DFT-LDA gives 4H-germanium carbide ((0001) biaxial strain, ε_∥ = +2%, ε_⊥ = 0) a calculated electronic band gap of 2.23 eV. DFT (PBE) gives AgZr2 (Fd-3m, no. 227) a V/N of 21.6 Å^3/atom. Measurements on AgZr2 (I4/mmm) find a volume of 21.08 Å³/atom (diffraction). MACE-MPA-0 (machine-learned potential) gives ordered Ga0.875Al0.125As (Pm, no. 6) an E_form of -0.37 eV atom⁻¹. DFT (PBEsol) predicts that ordered AlP0.75As0.25 (P-4m2, no. 115) has a lowest optical phonon frequency at Γ (imaginary shown as negative) of 91.94 1/cm. DFT-LDA predicts that 1T-PtSe2 (P-3m1) has a DOS near E_F (about ±0.2 eV) of 0.252 states/eV per atom and a ⟨v_F⟩ of 4.863 10⁵ m/s. DFT (PBEsol) predicts that Ge2NiPt3Si2 (Pm, no. 6) has an E_form of -0.58 eV atom⁻¹. DFT-LDA gives ordered In0.375Ga0.625N (Pm, no. 6) an electron effective mass of 0.11 mₑ. DFT (PBEsol) gives AuHf2 (I4/mmm, no. 139) (biaxial ε_∥ = +1.5%, (001) plane) a unit-cell parameter a of 3.257 angstrom, a cell length c of 11.32 angstrom, a ρ_calc of 15.31 g cm⁻³, an average nearest-neighbor distance of 2.943 angstrom, a minimum first-shell coordination distance d_min of Au of 2.943 angstrom and a largest Au–ligand distance in the first coordination shell of 3.257 angstrom. As measured, unstrained AuHf2 (I4/mmm) has a = 3.231, c = 11.606 Å (X-ray powder diffraction). GFN1-xTB (tight binding) gives rutile (titanium dioxide) an energy per atom referenced to the P3121 structure of -118.0 meV/atom. DFT-LDA predicts that a sheet of Ti2Sn2ReSe10 has a total magnetic moment per atom of 0.00 μ_B/atom. DFT (PBEsol) predicts that tetragonal tungsten disilicide (I4/mmm, no. 139) ((001) biaxial strain, ε_∥ = -3.6%, ε_⊥ = 0) has a DOS near E_F (about ±0.2 eV) of 0.092 states/eV per atom, an energy difference ΔE with respect to the unstrained lattice of 68.12 meV/atom and a mean in-plane stress σ_∥ (positive = tensile) of -24.50 GPa. PBE+D2 predicts that 1T-titanium diselenide (biaxial ε_∥ = +1.5%, (0001) plane) has a DOS near E_F (about ±0.2 eV) of 0.301 states/eV per atom and a ⟨v_F⟩ of 3.848 10⁵ m/s.